{"formula": "CoFe₂", "sg": "P3̄m1", "case": "(0001) in-plane biaxial strain of +3%, no out-of-plane cell relaxation", "xc": "r2SCAN+rVV10", "net moment [μB/atom]": 2.5}
{"formula": "ZnCo₂Y", "sg": "R3m", "xc": "WC", "net moment [μB/atom]": 0.5}
{"formula": "MnRuSn4", "sg": "I422", "xc": "r²SCAN", "net moment [μB/atom]": 0.6}
{"formula": "gadolinium oxide", "sg": "R3̄c", "xc": "r²SCAN", "net moment [μB/atom]": 2.8}
{"formula": "Cu₃Rh₂", "sg": "I4/mmm", "case": "16 GPa", "xc": "r²SCAN", "remark": "doubtful", "net moment [μB/atom]": 0.3}
{"formula": "Ni2In-type CoMnGe", "xc": "DFT-LDA", "net moment [μB/atom]": 0.8, "measured": "saturation moment per atom 0.9267 μB (hexagonal Ni2In-type, literature measurement)"}
{"formula": "FeRh2Sb", "sg": "I4/mmm", "xc": "GGA-PBEsol", "net moment [μB/atom]": 0.8, "measured": "FeRh2Sb (phase not stated): saturation moment per atom 0.7 μB (77 K, in 7 kOe)"}
{"formula": "EuC2", "sg": "I4/mmm", "case": "+3% biaxial strain in the (001) plane", "xc": "PBEsol+U", "remark": "doubtful: the result may owe much to the strain of another method's geometry", "net moment [μB/atom]": 2.3, "measured": "unstrained EuC2 (C2/c): saturation moment per atom 2.233 μB (ceramic, 2.5 K, vibrating sample magnetometry up to 14 T)"}
{"formula": "GaCo₃Mg₂", "sg": "R3̄m", "xc": "GGA-PBEsol", "net moment [μB/atom]": 0.6}
{"formula": "Mn3PtC", "sg": "P-4m2", "xc": "PBEsol+SOC", "net moment [μB/atom]": 0.0}
{"formula": "Ga₄Co₃Fe", "sg": "P4/mmm", "xc": "PBEsol+SOC", "remark": "doubtful", "net moment [μB/atom]": 0.2}
{"formula": "CoCu5", "sg": "P4/mmm", "xc": "TASK", "net moment [μB/atom]": 0.3}
{"formula": "ZnVSc₂N", "sg": "P4/mmm", "xc": "GGA-PBEsol", "net moment [μB/atom]": 0.2}
{"formula": "MoSn₂SiO₆", "sg": "R3", "xc": "LAK", "net moment [μB/atom]": 0.2}
{"formula": "Co₄RhIr₅", "sg": "Amm2", "xc": "GGA-PBEsol", "net moment [μB/atom]": 0.4}
{"formula": "TiCo2Ge", "sg": "Fm-3m", "xc": "vdW-DF-cx", "net moment [μB/atom]": 0.4, "measured": "saturation moment per atom 0.4975 μB (polycrystal, 2 K, SQUID-VSM saturation magnetization)"}